MACE-MPA-0 (machine-learned potential) gives Nb2CrN3 [No. 139] (remark: not the ground state) a ΔE_f of -0.8 eV/atom. DFT-PBEsol predicts that CrNiAs [P-62m] (+6.75% shear strain between [11-20] and [1-100]) has a D(E) averaged from about 0.2 eV below to about 0.2 eV above E_F of 0.536 states/eV per atom, a DOS spin polarization near E_F of 40.82 %, a largest local spin magnetic moment μ_spin of 2.797 μ_B, a strain energy E_s of 10.93 meV per atom and a shear stress τ of 4.234 GPa. In the lab, unstrained CrNiAs (P-62m) shows an ordered moment of 1.25 μB (powder, for Cr, neutron diffraction). HSE06@PBE gives a nanosheet of BiSbS3 a calculated band gap of 1.4 eV. RPBE gives Sr2HfTiO6 [P4/mmm] (+3% biaxial strain in the (001) plane) a strain energy E_s of 23.68 meV per atom and a direction-averaged in-plane stress σ_ip (positive for tension) of 8.788 GPa. DFT (LDA) predicts that cotunnite-type calcium difluoride (remark: doubtful: it includes the strain energy of another functional's geometry) has a ΔE_f of -4.3 eV/atom. Experimentally, CaF2 (fluorite, Fm-3m) has a formation enthalpy of -1215 kJ/mol (298 K). MACE-MPA-0 (machine-learned potential) predicts that ordered Mg0.4Zn0.6O [No. 160] has a c44 of 38.02 GPa. PBE+D3 gives LaCuSTe [P21/c] an average volume per atom of 23 Å³/atom. Measurements on it find a volume of 23.46 Å³/atom (153 K, diffraction). DFT (LDA) predicts that ordered Si2.5Ge0.5C2 [No. 119] has a D(E) averaged from about 0.2 eV below to about 0.2 eV above E_F of 0.141 states/eV per atom. DFT (LDA) predicts that Pb3Pd8Si [No. 187] has a D(E) averaged from about 0.4 eV below to about 0.4 eV above E_F of 0.486 states/eV per atom. PBE+D3(BJ) predicts that Al4B4N4As3P [No. 187] (under biaxial strain of +4.5% in the (0001) plane, other dimensions fixed) has a lowest zone-centre optic mode frequency (negative when imaginary) of 43.43 cm^-1. DFT-PBE predicts that Sc3AlN4 [Cmmm] has an average volume per atom of 11 Å³/atom. DFT-r2SCAN gives a sheet of ScTeCl an average nearest-neighbor distance ⟨d_NN⟩ of 2.453 Å, a separation of the outermost nuclei along the surface normal of 5.941 Å and a length of lattice vector a of 4.477 Å. DFT (LDA) predicts that MnNi [No. 166] (remark: doubtful) has a D(E) averaged from about 0.2 eV below to about 0.2 eV above E_F of 1.646 states/eV per atom and an average Fermi velocity of 2.829 10⁵ m/s. DFT-PBE predicts that antifluorite dimagnesium plumbide has an average volume per atom of 27 Å³/atom. Experiment gives it a volume of 26.62 Å³/atom (diffraction). DFT-PBE gives a sheet of PbSe a calculated lowest direct band-gap energy E_dir of 1.258 eV. DFT (LDA) predicts that Cd2PI [No. 156] (-1.6% (0001) biaxial strain) has an average volume per atom of 30 Å³/atom. DFT-PBE gives CsKH6SnO6 [No. 146] a ΔE_f of -1.3 eV/atom. DFT-PBE predicts that InZr3N4 [No. 221] (remark: doubtful: it includes the strain energy of another functional's geometry) has a ΔE_f of -1.1 eV/atom. rigid-ion Morse (force field) gives cubic BaSnO3 [Pm-3m] (-1.5% uniaxial strain along [110]) a lowest zone-centre optic mode frequency (negative when imaginary) of 138.0 cm^-1. DFT-r2SCAN gives PbMgF6 [No. 123] (P = 3 GPa) a D(E) averaged from about 0.2 eV below to about 0.2 eV above E_F of 0.283 states/eV per atom. PBEsol+D3(BJ) gives ordered Sn0.5Ge0.5O2 [No. 65] (+2% (001) biaxial strain) (remark: without LO-TO splitting) a maximum zone-center phonon frequency (no LO-TO splitting) of 745 cm^-1. DFT-PBE gives GaMg3P [No. 221] a compression modulus of 41 GPa. DFT-PBEsol gives a nanosheet of tungsten(IV) selenide (strained +1% along both in-plane axes) a lowest zone-centre optic mode frequency (negative when imaginary) of 173.5 cm^-1. DFT (LDA) gives GaAl3N4 [Pm] (Pm order with 42% unlike pairs) (remark: doubtful: it includes the strain energy of another functional's geometry) an energy measured from that of the Pm ordering with an unlike-pair fraction of 33% of -0.528 meV per atom. CHGNet 0.3.0 (machine-learned potential) gives NiFe3O6 [R3] a compression modulus of 108 GPa. DFT-PBEsol gives TiSiC2 [No. 156] an average volume per atom of 11 Å³/atom. DFT-PBEsol predicts that nickel [No. 225] (in the ferromagnetic phase) has an average volume per atom of 10 Å³/atom. As measured, Ni (Fm-3m) has a volume of 10.94 Å³/atom (293 K, diffraction). DFT-PBE predicts that ordered Sn0.5Si0.5O2 [No. 65] (-1.5% (001) biaxial strain) (remark: without LO-TO splitting) has a maximum zone-center phonon frequency (no LO-TO splitting) of 832 cm^-1. DFT (LDA) gives silver monoxide [No. 131] (+0.75% (001) biaxial strain) (remark: without LO-TO splitting) a maximum zone-center phonon frequency (no LO-TO splitting) of 509 cm^-1. DFT-PBEsol gives Al2PdLi [No. 225] (P = 5 GPa) a D(E) averaged from about 0.2 eV below to about 0.2 eV above E_F of 0.220 states/eV per atom, an average Fermi velocity of 10.74 10⁵ m/s, a Hill shear modulus of 67.70 GPa, a Young's modulus E in the Hill approximation of 174.0 GPa, a c11 of 176.7 GPa and a c12 of 114.2 GPa. vdW-DF predicts that CaF2-type cobalt disilicide (-1% (001) biaxial strain) has a lowest zone-centre optic mode frequency (negative when imaginary) of 292.8 cm^-1. DFT-PBE gives NiPt2TiSi4 [No. 6] (+1% (010) biaxial strain) an average volume per atom of 15 Å³/atom.